Calculated properties

TiSnTeSSe2 (P1) / LDA / volume per atom: 27.6 Å³/atom
CdNiC2O6 (R-3) / SevenNet-0 (machine-learned potential) / volume per atom: 10.6 Å³/atom
LaAu2Ag2 (I4/mmm) / SOGGA / volume per atom: 21.0 Å³/atom
In2Te5 (I4/m) / PBEsol / volume per atom: 33.2 Å³/atom; vs experiment: In2Te5 (C2/c): volume = 35.19 Å³/atom (diffraction)
Zr2CTe (P6_3/mmc) / PBEsol / volume per atom: 17.6 Å³/atom
Zn6S5Se (C2/m) / BEEF-vdW / volume per atom: 17.5 Å³/atom
BaPdSnSi2 (I4mm) / PBEsol / volume per atom: 21.8 Å³/atom
ordered ZrSi0.25Ge0.75Te0.5Se0.5 (Fmm2) / MACE-MPA-0 (machine-learned potential) (remark: doubtful: it relaxed to a cell whose proportions differ from the given one's by over 8%) / volume per atom: 20.3 Å³/atom
BaRh2GaAs (I4mm), biaxially strained by +1% in the (100) plane / optB88-vdW / volume per atom: 22.1 Å³/atom
ordered BiSBr0.5I0.25Cl0.25 (Fmm2) / HSE06+D3 / volume per atom: 32.6 Å³/atom
Ga2BiAs (P-4m2) / rMS-RPBEl / volume per atom: 27.8 Å³/atom
VTaCN (P-6m2) / LAK / volume per atom: 11.9 Å³/atom
LiNbFeSn (F-43m) / MACE-MPA-0 (machine-learned potential) / volume per atom: 14.2 Å³/atom
Cs2AuAs (Cmcm), biaxially strained by +0.75% in the (001) plane / AM05 / volume per atom: 37.0 Å³/atom
ZnSiPSb (Cc) / r2SCAN / volume per atom: 22.8 Å³/atom
CsCuC2 (P4/mmm) / LDA / volume per atom: 26.3 Å³/atom
ordered MgSb1.5As0.5 (C2) / SCAN / volume per atom: 28.9 Å³/atom
ordered Sn0.75Si0.25 (Pmma) / PBEsol / volume per atom: 30.7 Å³/atom
cubic sodium wolframate / r2SCAN / volume per atom: 13.4 Å³/atom; vs experiment: volume = 13.59 Å³/atom (298 K, diffraction)
Ba2PdO3 (Immm) / HSE06 / volume per atom: 17.4 Å³/atom; vs experiment: volume = 17.39 Å³/atom (diffraction)
Cd3Sc3P3SeS2 (Cm) / rVV10+SOC / volume per atom: 26.6 Å³/atom
ordered AlP0.5As0.5 (P-4m2), under 4 GPa / LDA / volume per atom: 20.4 Å³/atom
Pb2SrS3 (P-3m1) / PBEsol / volume per atom: 26.1 Å³/atom
KH2N (P21/m) / r2SCAN / volume per atom: 13.1 Å³/atom; vs experiment: volume = 13.86 Å³/atom (diffraction)
TiPdNiAl (F-43m) / PBEsol / volume per atom: 13.6 Å³/atom
ordered K0.5Li0.5TlO (Cm) / r2SCAN / volume per atom: 21.5 Å³/atom
NbNiGe (P4/nmm) / SOGGA / volume per atom: 13.9 Å³/atom
Rb2Ca2SbBi (P4mm) / SevenNet-0 (machine-learned potential) (remark: doubtful: it relaxed to a cell whose proportions differ from the given one's by over 8%) / volume per atom: 43.4 Å³/atom
Ti3Co6NiPt2 (C2/m) / EAM (force field) (remark: doubtful: it relaxed to a cell whose proportions differ from the given one's by over 8%) / volume per atom: 13.1 Å³/atom
Sr3Sc2Cu2O5Se2 (I4/mmm) / HSE06 / volume per atom: 16.1 Å³/atom
ordered Ba0.5Ca0.5PdO3 (Amm2) / LDA / volume per atom: 11.8 Å³/atom
FeNbF6 (Fm-3m), biaxially strained by -0.5% in the (001) plane / PET-OMat-S (machine-learned potential) / volume per atom: 17.0 Å³/atom; vs experiment: unstrained FeNbF6 (R-3): volume = 14.92 Å³/atom (diffraction)